Hf1 Mo1 O6 Ta1 (P4_2nm, No. 102); r2SCAN+U+rVV10; mean atomic volume 12.1 A^3/atom
H2 Ra1 (Fm-3m, No. 225); r2SCAN; mean atomic volume 23.5 A^3/atom
Er12 Os7 (P-3, No. 147); r2SCAN; mean atomic volume 22.2 A^3/atom
B1 Be2 Li1 O4 (I-42m, No. 121); r2SCAN; mean atomic volume 6.9 A^3/atom
Cr1 Ga3 O6 (P2_1/m, No. 11); r2SCAN+U; mean atomic volume 10.5 A^3/atom
Al1 F32 Ga6 In8 Mo1 (P2/m, No. 10); r2SCANh; mean atomic volume 15.9 A^3/atom
antifluorite K2S; r2SCAN+rVV10; mean atomic volume 33.2 A^3/atom; vs expt.: volume 33.65 Å³/atom (diffraction)
Ca5 Cd3 O8 (R-3m, No. 166); r2SCAN+rVV10; mean atomic volume 13.3 A^3/atom
Mg1 O6 Pa2 (P-31m, No. 162); HSE06; mean atomic volume 14.3 A^3/atom
B3 Ba1 O6 Rb1 (P6_322, No. 182); r2SCAN; mean atomic volume 14.2 A^3/atom
NaLi5Ga7AlSb2Te12 (P1); r2SCAN; mean atomic volume 30.3 A^3/atom
Ag2HgGeSe3S (Cm); r2SCAN+rVV10; mean atomic volume 24.9 A^3/atom
Cr1 Cs2 O4 (Cmc2_1, No. 36); r2SCAN; mean atomic volume 21.6 A^3/atom; vs expt.: Cr1 Cs2 O4 (Pnma): volume 20.71 Å³/atom (diffraction)
O1 Sr27 Te26 (Fm-3m, No. 225), spin-paired calculation; r2SCAN; mean atomic volume 36.9 A^3/atom
As2 Pt2 Sr1 (I4/mmm, No. 139); r2SCAN; mean atomic volume 20.6 A^3/atom
Bi2O3 (P63mc); r2SCAN; mean atomic volume 15.2 A^3/atom; vs expt.: Bi2O3 (P-421c): volume 16.91 Å³/atom (diffraction)
Tl2PuO4 (Pbam); r2SCAN; mean atomic volume 18.2 A^3/atom
Bi2 O6 Te1 (P2_12_12_1, No. 19); r2SCAN; mean atomic volume 15.1 A^3/atom
scheelite-type NdTaO4; r2SCAN; mean atomic volume 13.5 A^3/atom; vs expt.: volume 13.81 Å³/atom (diffraction)
Li1 O24 Sr7 Ta4 V4 (P1, No. 1); r2SCAN+U; mean atomic volume 12.3 A^3/atom
B1 Ga1 Ge11 Mn11 O36 (P1, No. 1); HSE06; mean atomic volume 11.6 A^3/atom
BaGd7Sc8HO15 (Cm); r2SCAN; mean atomic volume 17.9 A^3/atom
zvyagintsevite (Pd3Pb); PBEsol; mean atomic volume 16.4 A^3/atom; vs expt.: volume 16.16 Å³/atom (diffraction)
Mg2HgZnSe4 (I-42m); r2SCAN+rVV10; mean atomic volume 25.7 A^3/atom